Compound  Space group  Case  Functional  Volume [Å³/atom]  experiment
rhombohedral Zn3CaO4  R-3m  -  MACE-MPA-0+D3(BJ) (machine-learned potential)  10.8  -
cubic Zn3BeS4  P-43m  -  DFT-PBEsol  17.9  -
monoclinic GaAl3In2As4P2  Cm  at p = 4 GPa  DFT-PBEsol  22.4  -
MoCuAl  I4mm  -  WC  13.7  -
Li2CN2  I4/mmm  -  DFT-r2SCAN  11.8  volume = 11.78 Å³/atom (diffraction)
rhombohedral PbIr6Ge5  R32  -  DFT-PBEsol  16.2  -
orthorhombic ZnCa3O4  Cmmm  -  DFT-r2SCAN  12.7  -
cubic TlKGeCl6  F-43m  -  DFT-HSE06  27.5  -
YbHgSn  P63mc  -1% biaxial strain in the (0001) plane  DFT-HSE06  26.1  -
monoclinic In4As2NP  Cm  -  DFT-PBEsol  23.8  -
cubic PdV3N  Pm-3m  -  DFT-r2SCAN  12.0  -
monoclinic KGaS2 (potassium gallium disulfide)  C2/c  -  DFT-PBEsol  26.4  -
cubic ordered Sr0.5Ca0.5Sc2O4  F-43m  -  MACE-MPA-0 (machine-learned potential)  14.1  -
orthorhombic Ti2CN  Cmc2_1  -  DFT-PBEsol  10.0  -
orthorhombic Mg3Rb2GeP4  C222  -  PET-MAD-S 1.6 (machine-learned potential)  25.8  -
YBi3O4Se2  Amm2  -1% biaxial strain in the (001) plane  DFT-r2SCAN  18.1  -
AuGeP  R3m  -  PET-OMat-S (machine-learned potential)  18.9  -
K2ThAu2Te4  C2/m  -  DFT-r2SCAN  34.5  -
orthorhombic ordered YZn2Al0.5Ga1.5  C222  -  r2SCAN+SOC  17.9  -
Ag5Sn  C2  -  PET-MAD-S 1.6 (machine-learned potential)  18.3  -
tetragonal InIr2Mg  P4/mmm  -  TPSS  15.9  -
ilmenite-type zinc metatitanate  -  -  DFT (LDA)  9.9  -
tetragonal PdNiRh4La2B2  I4/mmm  uniaxial [001] strain of +3%  DFT-HSE06  15.4  -
orthorhombic Al2Ga2B3P7  Imm2  -  DFT-HSE06  16.3  -